FeNbO4 (space group Pnc2), fixed ScNbO4 cell
functional: Hartree-Fock
remark: without LO-TO splitting
highest Γ-point phonon frequency: 881 cm^-1
lab value: unstrained FeNbO4 (monoclinic, ordered wolframite type, P2/c): highest zone-centre phonon 818 cm⁻¹ (powder, Raman)

ordered Cd0.25Zn0.75Te (space group R3m)
functional: r2SCAN
remark: without LO-TO splitting
highest Γ-point phonon frequency: 192 cm^-1

CPbSi (space group Imm2)
functional: PBEsol
remark: doubtful: the k-mesh, or the interpolation on it, may be too coarse; without LO-TO splitting
highest Γ-point phonon frequency: 668 cm^-1

Se3TaTeW (space group P3m1)
functional: r²SCAN+D3(BJ)
remark: without LO-TO splitting
highest Γ-point phonon frequency: 294 cm^-1

MgCd3SeTe3 (space group P3m1), +0.75% uniaxial strain along [11-20]
functional: HSE06
remark: without LO-TO splitting
highest Γ-point phonon frequency: 263 cm^-1

IrN2 (space group P21/c), -1.2% uniaxial strain along [010]
functional: PBEsol
remark: without LO-TO splitting
highest Γ-point phonon frequency: 888 cm^-1

In2AlN3 (space group P-3m1), at 9 GPa
functional: PBEsol
remark: without LO-TO splitting
highest Γ-point phonon frequency: 639 cm^-1

C3N6Sn2Zn (space group C2/m), at 16 gigapascals
functional: PET-MAD-S 1.6 (machine-learned potential)
remark: without LO-TO splitting
highest Γ-point phonon frequency: 2107 cm^-1

zincblende NNi
functional: r2SCAN
remark: without LO-TO splitting
highest Γ-point phonon frequency: 548 cm^-1

AgAuZr2 (space group Pmm2)
functional: PBEsol
remark: without LO-TO splitting
highest Γ-point phonon frequency: 193 cm^-1

PdSe2Br6 (space group P-1), at 4 GPa
functional: PET-MAD-S 1.6+D3(BJ) (machine-learned potential)
remark: without LO-TO splitting
highest Γ-point phonon frequency: 287 cm^-1

F3NO4Sn3 (space group R3)
functional: r2SCAN
remark: without LO-TO splitting
highest Γ-point phonon frequency: 1356 cm^-1

3R-NbSe2
functional: r²SCAN+D3(BJ)
remark: without LO-TO splitting
highest Γ-point phonon frequency: 284 cm^-1

CGeTi2 MAX phase
functional: r2SCAN
remark: without LO-TO splitting
highest Γ-point phonon frequency: 627 cm^-1

CdCo3Ge2 (space group P6/mmm)
functional: PBEsol
remark: without LO-TO splitting
highest Γ-point phonon frequency: 320 cm^-1

kawazulite (Bi2SeTe2)
functional: GFN1-xTB (tight binding)
remark: without LO-TO splitting
highest Γ-point phonon frequency: 178 cm^-1
lab value: highest zone-centre phonon 157.7 cm⁻¹ (8 K, Raman scattering)

Se2Si (space group C2221)
functional: PBEsol
remark: without LO-TO splitting
highest Γ-point phonon frequency: 450 cm^-1
lab value: Se2Si (bulk chain structure of edge-sharing tetrahedra, Ibam): highest zone-centre phonon 515 cm⁻¹ (Raman)

PrIrSi (space group P4/nmm)
functional: PBEsol
remark: without LO-TO splitting
highest Γ-point phonon frequency: 365 cm^-1

ordered In0.2Sc0.2Al0.6N (space group R3m), uniaxial [0001] strain of -1.2%
functional: r2SCAN
remark: without LO-TO splitting
highest Γ-point phonon frequency: 842 cm^-1

O5Ta2 (space group Cmmm), at 9 gigapascals
functional: r2SCAN
remark: without LO-TO splitting
highest Γ-point phonon frequency: 920 cm^-1

YSi2 (space group P6/mmm)
functional: r2SCAN
remark: without LO-TO splitting
highest Γ-point phonon frequency: 404 cm^-1

CuIn3P2S2 (space group P-4m2)
functional: PET-OMat-S (machine-learned potential)
remark: without LO-TO splitting
highest Γ-point phonon frequency: 325 cm^-1

ReRh2 (space group Immm)
functional: PBEsol
remark: without LO-TO splitting
highest Γ-point phonon frequency: 247 cm^-1

CoIrMoW (space group Pmmm), biaxially strained by -1.2% in the (001) plane
functional: PBEsol
remark: without LO-TO splitting
highest Γ-point phonon frequency: 242 cm^-1